First-principles data

With PBEsol, we obtain for cubic sodium sulfide a calculated direct gap Eg,dir of 2.431 eV.

Calculations on B2AlN3 (I-4m2) with PBEsol yield a calculated direct gap Eg,dir of 3.458 eV.

Calculations on InAl2P2N (I-4m2) with HSE06@PBE yield a calculated direct gap Eg,dir of 1.167 eV.

Calculations on quartz (silica) (P3_221) with PBEsol yield a calculated direct gap Eg,dir of 6.032 eV. As measured, SiO2 (P42/mnm) has an optical gap of 8.75 eV (single crystal, 290 K, optical absorption threshold).

Calculations on indium phosphide (-1.2% uniaxial strain along [111]) with GW (G0W0 from PBE) yield a calculated direct gap Eg,dir of 1.139 eV. In the lab, unstrained InP (sphalerite, F-43m) shows a band gap of 1.35 eV (at Γ).

With PBEsol, we obtain for indium(I) bromide (Cmcm) a calculated direct gap Eg,dir of 0.927 eV. As measured, it has a smallest direct gap of 2.33 eV (2 K, polarised reflection).

With rev-vdW-DF2, we obtain for B2PSb (R3m) (+3% biaxial strain in the (0001) plane, other dimensions held) a calculated direct gap Eg,dir of 0.949 eV.

Calculations on wurtzite germanium carbide (at 1.5 GPa) with GW (G0W0 from PBEsol) yield a calculated direct gap Eg,dir of 3.912 eV.

With GLLB-SC, we obtain for ordered Ga0.5Al0.5N (P3m1) a calculated direct gap Eg,dir of 4.575 eV.

With HSE06, we obtain for orthorhombic iron diselenide (+2.4% biaxial strain in the (100) plane, other dimensions held) a calculated direct gap Eg,dir of 2.114 eV.

With PBE, we obtain for cubic lead fluoride a calculated direct gap Eg,dir of 4.393 eV. In the lab, PbF2 (Fm-3m) shows a band gap of 5.0 eV (CaF2 type, approximate).

With rSCAN, we obtain for antifluorite Rb2Te (Fm-3m) a calculated direct gap Eg,dir of 2.389 eV.

With HSE03, we obtain for Ga2NP (Pmc2_1) a calculated direct gap Eg,dir of 0.928 eV.

With r2SCAN, we obtain for MgZnO2 (P-4m2) (-0.8% biaxial strain in the (100) plane) a calculated direct gap Eg,dir of 2.514 eV. As measured, MgZnO2 (alloy, P63mc) has a band gap of 4.5 eV (film).

Calculations on ringwoodite (magnesium orthosilicate) (+2.4% uniaxial strain along [001]) with HSE06@PBE yield a calculated direct gap Eg,dir of 6.761 eV. As measured, unstrained Mg2SiO4 (forsterite, Pnma) has a band gap of 8.7 eV (300 K, normal-incidence specular reflectance).

Calculations on rubidium azide (P4/mmm) with GW (G0W0 from LDA) yield a calculated direct gap Eg,dir of 6.677 eV.